DFT results

[rev-vdW-DF2] trigonal indium gallium selenide In5Ga3Se8 (P3m1, #156) (remark: doubtful: the gap is so narrow that the bands may be inverted): hole effective mass (harmonic mean over directions) = 0.113 m_0
[HSE06] orthorhombic sodium cadmium indium sulfide NaCd2InS4 (Fmm2, #42): calculated VBM–CBM gap = 2.6 eV
[r²SCAN] trigonal PdAu3Sn6 intermetallic (P3m1, #156): calculated VBM–CBM gap = 0.0 eV
[LDA] monoclinic GeH3BCl5PSi (P2_1/m, #11), pressurized to 1 GPa: calculated VBM–CBM gap = 2.7 eV
[HSE06] Hg2MgSTe2 (I-4m2), -1% biaxial strain in the (110) plane: lattice parameter a = 4.490 Å, cell parameter along the c axis = 18.64 Å, crystal density = 6.302 g/cc, mean distance to the closest neighbouring atom = 2.694 Å, shortest bond length from S to its first coordination sphere = 2.620 Å, largest S–ligand distance in the first coordination shell = 2.620 Å
[r²SCAN] Pt7In3 (C2/m), +1.6% uniaxial strain along [010], other dimensions held: N(E) within ~0.2 eV of EF = 0.528 states/eV per atom, elastic strain energy = 3.347 meV/atom, axial stress under uniaxial loading (tensile positive) = 3.960 GPa
[r²SCAN] cubic AuSbAs (P2_13, #198), at the lattice parameters of AuBiAs: N(E) within ~0.4 eV of EF = 0.409 states/eV per atom, Voigt–Reuss–Hill shear modulus = 26.44 GPa, Hill-averaged Young's modulus = 70.17 GPa, elastic stiffness constant C11 = 110.3 GPa, elastic stiffness constant C12 = 46.16 GPa, elastic stiffness constant C44 = 23.24 GPa
[r²SCAN] orthorhombic copper germanium sulfide (Imm2, #44), (100) plane strained biaxially by +4.5% (remark: doubtful): elastic strain energy = 30.87 meV/atom
[PET-OMat-S (machine-learned potential)] tetragonal Co2PtNi intermetallic (P4/mmm, #123): elastic stiffness constant C44 = 130.4 GPa, Poisson's ratio (Voigt–Reuss–Hill average) = 0.267, aggregate compressional wave velocity VP = 4.996 km s⁻¹, vt (polycrystal) = 2.819 km s⁻¹, elastic Debye temperature θD = 405.7 K
[PBEsol] rhombohedral strontium vanadium fluoride SrVF6 (R-3m, #166), AFM stacking of FM (0001) layers: crystal density = 4.148 g/cc, mean distance to the closest neighbouring atom = 1.948 Å
[PBEsol+DMFT] orthorhombic titanium indium oxide Ti3InO (Cmcm, #63), pressurized to 3 GPa: largest lasting magnetic moment of any d shell in the paramagnetic regime = 0.241 μB, largest instantaneous d-electron local moment = 1.649 μB, quasiparticle mass renormalisation = 1.299
[PBEsol] tetragonal Pb4ZnS3Se2 (I4mm, #107): mean atomic volume = 25 Å³ per atom
[PBEsol] tetragonal Hf4Ru3Zn intermetallic (P4/mmm, #123): N(E) within ~0.2 eV of EF = 0.275 states/eV per atom
[TM] Cr7Ge (Pm-3): reflectance R at λ = 589 nm = 67.56 %, index of refraction at 589 nm = 4.088, optical constant k at λ = 589 nm = 4.951, index of refraction at 193 nm = 1.163, optical constant k at λ = 193 nm = 2.469
[PBEsol] orthorhombic zirconium titanium oxide Zr3TiO8 (Cmmm, #65): mean atomic volume = 12 Å³ per atom
[SG4] cubic palladium diselenide, pressurized to 2 GPa: mean atomic volume = 19 Å³ per atom; vs observed: PdSe2 (Pbca) at ambient pressure: volume = 21.20 Å³/atom (diffraction)
[HSE06] tetragonal gallium aluminum phosphide Ga4AlP5 (I-4m2, #119), pressurized to 3 GPa (remark: doubtful): index of refraction at 193 nm = 2.121
[r²SCAN] monoclinic Au2CuSn4 intermetallic (C2/m, #12): shortest bond length from Sn to its first coordination sphere = 2.709 Å, largest Sn–ligand distance in the first coordination shell = 3.384 Å
[HSE06] tetragonal GeSn2Zn3O6 (P4mm, #99), pressurized to 2 GPa: calculated minimum direct band gap = 2.528 eV
[r²SCAN] monoclinic LaPt4CuGa2 intermetallic (C2/m, #12), (001) plane strained biaxially by +1.5%: largest La–ligand distance in the first coordination shell = 3.136 Å, lattice strain perpendicular to the (001) planes = -1.488 %
[r²SCAN] cubic zirconium silver fluoride ZrAgF6 (Fm-3m, #225): formation energy from the elements = -2.9 eV atom⁻¹
[PBEsol+D3(BJ)] monoclinic cesium bismuth hydride CsBiH (C2/m, #12) (remark: doubtful: it includes the strain energy of another functional's geometry): formation energy from the elements = -0.2 eV atom⁻¹
[PET-OMat-S (machine-learned potential)] D022 TaAl3 (I4/mmm) (remark: without LO-TO splitting): highest-frequency Γ mode without LO–TO splitting = 349 cm^-1
[AM05] tetragonal Cr8InGa intermetallic (P4/m, #83): net spin moment = 0.0 Bohr magnetons per atom
[HSE06] monoclinic potassium tetratitanate (C2/m, #12), uniaxially strained by -2.4% along [010]: calculated VBM–CBM gap = 5.0 eV; vs observed: unstrained K2Ti4O9 (C2/m): band gap = 3.54 eV (optical absorption edge)
[MACE-MPA-0 (machine-learned potential)] orthorhombic MoCu3 intermetallic (Pmmm, #47) (remark: doubtful: it relaxed to a cell whose proportions differ from the given one's by over 8%): relative energy vs. the Pmmn polymorph = -111.3 meV/atom
[rVV10] monoclinic C6H8As2 (P2_1/c, #14) (remark: without LO-TO splitting): highest-frequency Γ mode without LO–TO splitting = 3015 cm^-1
[HSE06] tetragonal barium bismuth sulfide Ba4Bi2S (I4/mmm, #139), pressurized to 1.5 GPa (remark: doubtful: two programs disagree under PBEsol): conduction-band effective mass = 0.27 m_0
[HSE06] YSc7N8 (R-3m): calculated minimum direct band gap = 1.900 eV
[SCAN] Pb3MgS4 (P4/mmm), +2% biaxial strain in the (001) plane: calculated minimum direct band gap = 0.656 eV
[PET-MAD-S 1.6 (machine-learned potential)] monoclinic Y6Te2S (C2/m, #12) (remark: without LO-TO splitting): highest-frequency Γ mode without LO–TO splitting = 259 cm^-1
[PBEsol] rhombohedral copper indium tin antimonide Cu4In3Sn3Sb2 (R3m, #160): calculated VBM–CBM gap = 0.0 eV